a (100)-oriented FPrS surface [#129] (3.9 Å thick film) was studied in DFT (r2SCAN), where its EA equals 4.61 eV.
Within DFT (PBEsol), Ba2Cd2Sb3 [C2/m] is found to have a density of states within about 0.4 eV of the Fermi energy of 0.082 states/eV per atom.
Within DFT (PBEsol), a neutral Cu-on-Al antisite defect (Cu_{Al}) (next to 12 Al) in Al7Cu [#1] (supercell size: 32 atoms, chemical potential limit: Al-rich) is found to have an E_f of -0.01 eV.
When Ag2O3S (P21/c) is measured, the volume is 14.69 Å³/atom (diffraction). Within PET-OMAD-S (machine-learned potential), Ag2O3S [#14] is found to have an atomic volume of 14.3 Å³ per atom.
Within vdW-DF-cx, a (110) slab of MgNi2Zr (thickness ≈ 9 Å) is found to have an E_vac − EF of 3.55 eV.
CdTe3Zn2 [#44] was studied in DFT (PBEsol), where its theoretical direct gap Eg,dir equals 0.957 eV.
Within DFT (r2SCAN), a neutral Ga interstitial (Ga_{i}) in As5Ga6Sb [#25] (24-atom supercell, referenced to the pure elements) (remark: doubtful) is found to have an E_f of 2.85 eV.
Within DFT (r2SCAN), a (11-20)-oriented CoNiPtSi3 surface [#160] (3.7 Å thick film) is found to have a mean nearest-neighbor separation of 2.231 angstrom and a minimum distance between any two atoms of 2.168 angstrom.
A neutral Mo vacancy (Vac_{Mo}) in MoV2 [#227] (supercell size: 24 atoms, chemical potential limit: Mo-rich) was studied in DFT (r2SCAN), where its E_f equals 5.50 eV.
A neutral Li-on-La antisite in LiLa2ReO6 [P21/c] (40-atom cell, from the pure elements) was studied in r2SCAN+D3(BJ) (remark: doubtful: it includes the strain energy of another functional's geometry), where its E_f equals 4.32 eV.
a (100)-oriented CdNaPS4 surface [#82] (12.8 Å thick film) was studied in DFT-LDA, where its E_vac − E_VBM equals 5.89 eV.
Within DFT (r2SCAN), Co2Fe2Mn [#156] is found to have a density of states within about 0.4 eV of the Fermi energy of 1.235 states/eV per atom, a DOS spin polarization near EF of -35.94 % and a max. atomic spin moment ms of 2.786 Bohr magnetons.